Formula & Symmetry & System & Functional & Remark & Result & experimental value \\
\hline
orthorhombic AuGa5Ti6 & Immm & (123) surface plane & r²SCAN & - & surface energy γ 1.62 J/m² & - \\
cubic CNb3Ni3 & Fd-3m & temperature: 300 & Boltzmann equation in PBEsol & - & average phonon linewidth-to-frequency ratio at 300 K from the Boltzmann transport equation with PBEsol 1.30 %; interband tunnelling share of κ_lat at 300 K (Boltzmann equation, PBEsol functional) 11.00 % & - \\
orthorhombic N2Rb & Immm & - & r²SCAN & - & largest atomic magnetic moment 0.11 μB; magnetization 0.00 T; absolute spin polarisation at the Fermi level 0.00 % & - \\
wurtzite-derived N4WZn3 & - & - & r²SCAN & - & mean atomic volume 12.2 Å³/atom & - \\
cubic BRh6Zr2 & Fm-3m & - & the RPA on formation and cohesion (on r2SCAN's orbitals) & from hcp Zr & formation energy in the random phase approximation -0.84 eV/atom & - \\
cubic Ir3Sn7 & Im-3m & - & GGA-PBEsol & - & calculated electronic band gap 0.00 eV & - \\
β-trisilicon tetranitride & - & - & HSE & - & calculated minimum direct band gap 6.01 eV & Si3N4 (c (cubic), Fd-3m): band gap = 4.8 eV \\
cubic gadolinium ruthenate & Fd-3m & (211) surface plane & r²SCAN & - & surface energy γ 1.66 J/m² & - \\
rhombohedral Ni3Y & R-3m & - & r²SCAN & - & mean atomic volume 14.1 Å³/atom & volume = 14.57 Å³/atom (diffraction) \\
tetragonal AuCuSn & I4/mmm & (112) surface plane & r2SCAN+rVV10 & - & surface energy γ 1.02 J/m² & - \\
ZnCr2O4 & Fd-3m & - & r²SCAN & - & bulk modulus 200 GPa; G-modulus 76 GPa; Young's modulus 203 GPa & bulk modulus = 183.1 GPa (spinel) \\
double perovskite Ba2MoO6Zn & - & - & derived from AFQMC on cohesion (with the RPA's size correction) & - & electron correlation contribution to the cohesive energy 2.57 eV/atom & - \\
rhombohedral Al3NiZr2 & R-3m & - & GGA-PBEsol & - & G-modulus 81 GPa; Young's modulus 202 GPa & - \\
orthorhombic Cl4In2Mg & Pbam & - & r²SCAN & - & density ρ 3.47 g/cc; energy above the convex hull of competing phases 4 meV atom⁻¹; cohesive energy 3.16 eV/atom & - \\
antifluorite disodium oxide & - & - & r²SCAN & - & formation enthalpy -1.38 eV/atom & formation enthalpy = -415.9 kJ/mol (298 K) \\
tetragonal NbNi15Sb4 & P4/mmm & - & r²SCAN & - & density ρ 9.70 g/cc; energy above the convex hull of competing phases 39 meV atom⁻¹; cohesive energy 4.44 eV/atom; N(EF) 0.71 per eV per atom & - \\